DFT results

## tetragonal SnSiGe2 (No. 122), -1% (001) biaxial strain
PBEsol results
remark: without LO-TO splitting
highest-frequency Γ mode without LO–TO splitting: 397 1/cm

## tetragonal YScLa2O6 (No. 123)
PBE results
remark: doubtful: it includes the strain energy of another functional's geometry
E_form: -3.12 eV/atom

## half-Heusler CoTiSb, -1.2% (111) biaxial strain
PET-OMat-S (machine-learned potential) results
elastic strain energy: 3.686 meV atom⁻¹
mean in-plane normal stress in the tension-positive convention: -2.961 GPa

## orthorhombic TiSiO4 (No. 65), under uniaxial strain of -0.75% in the [100] direction
GW (G₀W₀@PBE) results
calculated Eg^dir: 2.712 eV

## monoclinic MoW3S6Te2 (No. 6), +1.5% (001) biaxial strain
r²SCAN+D3(BJ) results
length of lattice vector a: 5.691 Å
lattice constant b: 3.308 Å
cell length c: 13.06 Å
crystallographic density Dx: 7.403 g/cc
avg. NN distance rNN: 2.459 Å
minimum first-shell coordination distance d_min of Mo: 2.417 Å

## InAlSb2 (P-4m2), at 8 GPa
MACE-MPA-0+D3(BJ) (machine-learned potential) results
lowest zone-centre optic mode frequency (negative when imaginary): 26.65 1/cm

## monoclinic NbVO5 (No. 6), +1.6% (001) biaxial strain
PET-OMat-S+D3(BJ) (machine-learned potential) results
volume per atom: 12.9 Å3/atom

## hexagonal Sc4GeAlC2 (No. 187)
PBE results
E_form: -0.58 eV/atom

## tetragonal TiZrO4 (No. 115), at a pressure of 2.5 GPa
LDA results
calculated Eg^dir: 2.409 eV
lab value: TiZrO4 (alloy, Pbcn) at ambient pressure: band gap 3.65 eV (diffuse reflectance at room temperature)

## tetragonal Zr2PbCaO6 (No. 123)
PET-OMat-S (machine-learned potential) results
volume per atom: 14.4 Å3/atom

## monoclinic AlGaIn4P6 (No. 8)
PBEsol results
remark: without LO-TO splitting
highest-frequency Γ mode without LO–TO splitting: 404 1/cm

## monoclinic TiNb2HfC4 (No. 12)
PBEsol results
near-Fermi-level density of states (DOS, window half-width ≈ 0.2 eV): 0.317 states/eV per atom

## GaSe, 2D sheet
LDA results
calculated Eg^dir: 2.222 eV

## tetragonal CoCu2SiTe4 (No. 121)
r2SCAN results
remark: not the ground state
total magnetic moment per atom: 0.36 μ_B/atom

## trigonal AlCuAg2 (No. 156), under uniaxial strain of +0.8% in the [11-20] direction
EAM (force field) results
elastic strain energy: 0.310 meV atom⁻¹
uniaxial stress (tension positive): 0.776 GPa

## monoclinic Cu2Rb2Cl3Br3 (No. 8), constrained to the Cs2Cu2Cl3Br3 lattice
LDA results
remark: doubtful
near-Fermi-level density of states (DOS, window half-width ≈ 0.2 eV): 0.754 states/eV per atom
maximum spin magnetic moment on a single atom: 0.000 μ_B